DFT results

1. AuInSn in R3m: SevenNet-0 (machine-learned potential) bulk modulus 44 GPa
2. GaFeSi in C2/m: BEEF-vdW electronic density of states near the Fermi level (within about 0.2 eV) 0.585 states/eV per atom, spin polarisation near the Fermi level -11.10 %, highest spin magnetic moment among all atomic sites 0.425 μ_B
3. Ni9MoAs2 in P4/mmm, +3.6% (110) biaxial strain: WC calculated VBM–CBM gap 0.00 eV
4. Bi2CuAuO2S2 in P-4m2: MACE-MPA-0+D3(BJ) (machine-learned potential) lowest optical phonon frequency at Γ (imaginary shown as negative) -72.24 cm-1
5. TeBr3 in Cm: PET-OMAD-S+D3(BJ) (machine-learned potential) average volume per atom 30.3 A^3/atom
6. CuMgBa6 in I4/mmm: r²SCAN+SOC calculated VBM–CBM gap 0.00 eV
7. TaZr2S5Te in Cm, -0.5% (001) biaxial strain: HSE06+D3(BJ) calculated VBM–CBM gap 0.00 eV
8. RuLa3Mg in Pm-3m: MACE-MPA-0 (machine-learned potential) G_VRH 22.28 GPa, Young's modulus E in the Hill approximation 57.43 GPa, elastic stiffness c11 80.90 GPa, elastic stiffness c12 27.54 GPa, elastic stiffness c44 19.75 GPa, Voigt-Reuss-Hill Poisson ratio ν_VRH 0.289
9. CuCd5O6 in P31m: r2SCAN calculated VBM–CBM gap 0.00 eV
10. HgTe in P6_3/mmc: LDA average volume per atom 32.3 A^3/atom [experiment: HgTe (F-43m): volume 33.70 Å³/atom (diffraction)]
11. NiPdIn2 in Pmm2, +1% biaxial strain in the (001) plane: MACE-MPA-0 (machine-learned potential) E_strain 1.654 meV atom⁻¹, mean in-plane stress σ∥ (positive = tensile) 1.539 GPa
12. C14H8Se2 in P2_1/c, constrained to the C14H8S2 lattice: HSE06+D3(BJ) effective mass of electrons 1.80 m₀
13. Mg2AuAlTe4 in I-42m: HSE06 average volume per atom 31.8 A^3/atom
14. TiPt2Al in P4/mmm: rev-vdW-DF2 electronic density of states near the Fermi level (within about 0.2 eV) 0.729 states/eV per atom, average Fermi velocity 3.494 10⁵ m/s
15. Na2GaH5 in P4/mmm: PBEsol E_f -0.02 eV/atom
16. V5C3P2 in R-3m: r2SCAN mass per unit volume 5.529 g/cm^3, mean distance to the closest neighbouring atom 2.126 Å, lattice constant a 3.043 Å, c lattice constant 39.63 Å, mean first-shell distance at the V site 2.072 Å
17. MnLi2SiSe4 in I-4: PET-OMat-S (machine-learned potential) average volume per atom 23.8 A^3/atom
18. InHg2AgSe4 in Ama2: LDA (remark: doubtful: it includes the strain energy of another functional's geometry) E − E(I-42m ordering) 6.480 meV atom⁻¹
19. SrPdMnGe2 in I-4m2: SCAN (remark: doubtful: it includes the strain energy of another functional's geometry) E_f -0.66 eV/atom
20. HgAgAu5Pd2 in P1: PBEsol electronic density of states near the Fermi level (within about 0.4 eV) 0.342 states/eV per atom
21. VNb2N3 in Cm, under uniaxial strain of +2.4% in the [100] direction, other dimensions fixed: PBEsol electronic density of states near the Fermi level (within about 0.4 eV) 0.298 states/eV per atom, E_strain 10.61 meV atom⁻¹, σ (uniaxial, tension positive) 14.38 GPa
22. Nb2Si3C5 in I-4m2: MACE-MPA-0 (machine-learned potential) (remark: without LO-TO splitting) top zone-centre optical mode 722 cm-1
23. Cu5La in F-43m: PET-MAD-S 1.6 (machine-learned potential) (remark: without LO-TO splitting) top zone-centre optical mode 261 cm-1
24. In4Ni in Im-3m: optB88-vdW (remark: doubtful) electronic density of states near the Fermi level (within about 0.2 eV) 0.619 states/eV per atom
25. Ni3PtFe2Cr2 in I4mm: PET-OMat-S (machine-learned potential) bulk modulus 172 GPa
26. Ga3Np in P4/mmm, uniaxial strain ε = +0.75% along [110]: PBEsol (remark: not the ground state) electronic density of states near the Fermi level (within about 0.4 eV) 1.718 states/eV per atom, highest spin magnetic moment among all atomic sites 3.324 μ_B, E_strain 0.433 meV atom⁻¹, σ (uniaxial, tension positive) 1.059 GPa [experiment: unstrained Ga3Np (Pm-3m): ordered moment 1.56 μB (polycrystal, for Np, 237Np Mössbauer hyperfine field)]
27. In3AuCo2Ni4 in Pm, (001) biaxial strain, ε∥ = +1.5%, ε⊥ = 0: HSE06 net spin moment 0.64 Bohr magnetons per atom
28. Mg2Au2Ga in P4/mbm: PET-MAD-S 1.6 (machine-learned potential) average volume per atom 18.8 A^3/atom
29. C6H8FNS2 in P41: SevenNet-0+D3(BJ) (machine-learned potential) average volume per atom 9.2 A^3/atom
30. C14H10P2 in P2_1/c: r²SCAN+D3(BJ) mean first-shell distance at the P site 1.411 Å
31. GaIn5S8 in I-4: MACE-MPA-0 (machine-learned potential) (remark: without LO-TO splitting) top zone-centre optical mode 290 cm-1
32. AgLi2F3 in P-3m1: PBEsol photon energy at which the absorption coefficient reaches 10 μm⁻¹ 3.667 eV, reflectivity at 589 nm 9.556 %, 589 nm refractive index 1.895, Im(ñ) at 589 nm 0.000, 193 nm refractive index 1.300, Im(ñ) at 193 nm 0.592